First-principles data

## CdBiSbTe4, nanosheet
GGA-PBEsol results
electron affinity: 4.41 eV

## NbW3Se8 (space group Pmm2, No. 25)
PBE+D3(BJ) results
formation energy: -0.62 eV/atom

## NdRuO3 (space group Pm-3m, No. 221)
TPSS results
magnetic moment: 0.40 μB/atom

## Al5P4As (space group Imm2, No. 44), -3% axial strain in the [100] direction
PBE+D3(BJ) results
electron effective mass: 0.33 m_e

## Lu3C2I (space group P-3m1, No. 164)
PET-OMAD-S (machine-learned potential) results
elastic constant C44: 52.49 GPa
Poisson's ratio (Hill average): 0.198
longitudinal speed of sound in a polycrystal: 4.119 km/s
transverse speed of sound in a polycrystal: 2.528 km/s
elastic Debye temperature: 315.1 K

## YSc2Al3N6 (space group Cm, No. 8)
GGA-PBE results
hole mass (harmonic mean over directions): 0.568 m_e

## 1T-PdTe2, 1 GPa
DFT-LDA results
density of states within about 0.2 eV of the Fermi level: 0.494 states/eV per atom

## α-NiS (space group P63/mmc), -1.2% biaxial strain in the (0001) plane
GGA-PBE results
volume: 13.2 Å³/atom
measured: unstrained NiS (P63/mmc): volume = 13.60 Å³/atom (diffraction)

## Mn5Ni10In4Sb (space group R-3m, No. 166)
GGA-PBE results
lattice constant a: 4.277 Å
lattice constant c: 52.36 Å

## BaTiTe3 (space group P63/mmc, No. 194)
GGA-PBE results
density: 5.793 g/cm³
mean distance to the nearest neighbour: 2.998 Å
lattice constant a: 7.688 Å
lattice constant c: 6.361 Å
mean distance from the Te site to its 2 nearest neighbours: 2.788 Å

## Cd2SSe, nanosheet
LAK results
calculated smallest direct gap: 2.572 eV

## ScGaGeSiO7 (space group P1, No. 1), -3% equibiaxial strain in (001), other strain components zero
r2SCAN meta-GGA results
lowest optical phonon at the zone centre (negative if imaginary): 133.1 cm⁻¹
mean electronic relative permittivity: 3.451
long-wavelength refractive index (mean over directions): 1.858